{"compound": "tetragonal YScTa2O8", "space_group": "#82", "method": "PBE", "hole effective mass (harmonic mean over directions) [mₑ]": 1.964}
{"compound": "monoclinic TlTi5Se8", "space_group": "#12", "method": "GFN1-xTB (tight binding)", "remark": "doubtful: it relaxed to a cell whose proportions differ from the given one's by over 8%", "DOS near EF (about ±0.4 eV) [states/eV per atom]": 1.694}
{"compound": "rhombohedral MnBiFe2O6", "space_group": "#146", "method": "PBEsol", "remark": "not the ground state", "V/N [A^3/atom]": 11}
{"compound": "SiO2", "space_group": "P6222", "method": "MACE-MPA-0 (machine-learned potential)", "V/N [A^3/atom]": 14, "measured": "volume = 13.23 Å³/atom (diffraction)"}
{"compound": "rhombohedral Zr3Si3N8", "space_group": "#146", "method": "HSE06@PBE", "computed lowest direct bandgap [eV]": 3.868}
{"compound": "trigonal ordered In0.5Al0.5N", "space_group": "#156", "system": "+2% biaxial strain in the (10-10) plane", "method": "PBE+D3", "computed energy gap [eV]": 0.7, "measured": "In0.5Al0.5N (alloy, wurtzite, P63mc): optical gap = 2.56 eV (film, sputtered on sapphire, degenerate n-type 10^20-10^21 cm-3, Burstein-Moss shifted)"}
{"compound": "hexagonal InAlSe3", "space_group": "#194", "method": "PBEsol", "V/N [A^3/atom]": 24}
{"compound": "trigonal Mg2GeO4 (magnesium orthogermanate)", "space_group": "#164", "system": "-1.6% uniaxial strain along [11-20]", "method": "r2SCAN", "V/N [A^3/atom]": 11, "measured": "unstrained Mg2GeO4 (Fd-3m): volume = 10.01 Å³/atom (diffraction)"}
{"compound": "cubic ScPb2TaO6", "space_group": "#225", "method": "rSCAN", "electron effective mass m* [mₑ]": 0.29}
{"compound": "GeZrTi2O8", "space_group": "P-4m2", "method": "MACE-MPA-0 (machine-learned potential)", "heat of formation [eV atom⁻¹]": -2.7}
{"compound": "W2Se3Te", "space_group": "P3m1", "system": "P3m1 order with 24% unlike pairs", "method": "PBE+D3(BJ)", "E_rel (reference: P3m1 ordering, 6% unlike pairs) [meV/atom]": 0.001}
{"compound": "monoclinic PbWS2Se2", "space_group": "#8", "system": "on the lattice of SnWS2Se2", "method": "rVV10", "average distance from each atom to its closest neighbor [Å]": 2.510, "average Pb-site bond length (6 nearest neighbors) [Å]": 2.867}
{"compound": "CuGaTi2O6", "space_group": "P4/mmm", "method": "LDA", "total magnetic moment per atom [μB per atom]": 0.0}
{"compound": "CuPt-ordered InGaSb2", "space_group": "R3m", "method": "MACE-MPA-0 (machine-learned potential)", "elastic stiffness constant C44 [GPa]": 18.14, "ν_VRH": 0.297, "theoretical Vickers hardness (Hv, empirical model) [GPa]": 3.165, "vL (polycrystal) [km/s]": 3.669, "S-wave velocity of the polycrystalline material [km/s]": 1.972, "Debye temperature derived from elastic moduli [K]": 204.4}
{"compound": "rhombohedral HfNbCN", "space_group": "#160", "system": "-1% uniaxial strain along [0001]", "method": "RPBE", "DOS near EF (about ±0.2 eV) [states/eV per atom]": 0.346, "avg. Fermi velocity vF [10⁵ m/s]": 6.429, "elastic strain energy [meV/atom]": 1.479, "σ_uniaxial (tensile > 0) [GPa]": -3.771}
{"compound": "wurtzite CuI", "space_group": "P63mc", "system": "+1% uniaxial strain along [0001]", "method": "AM05", "computed energy gap [eV]": 1.2, "measured": "unstrained CuI (F-43m): band gap = 3.0 eV"}